{"formula": "rock-salt yttrium monotelluride", "sg": "Fm-3m", "xc": "PBEsol", "bulk modulus B_0 [GPa]": 69, "measured": "bulk modulus 67 GPa (powder, high-pressure energy-dispersive XRD)"}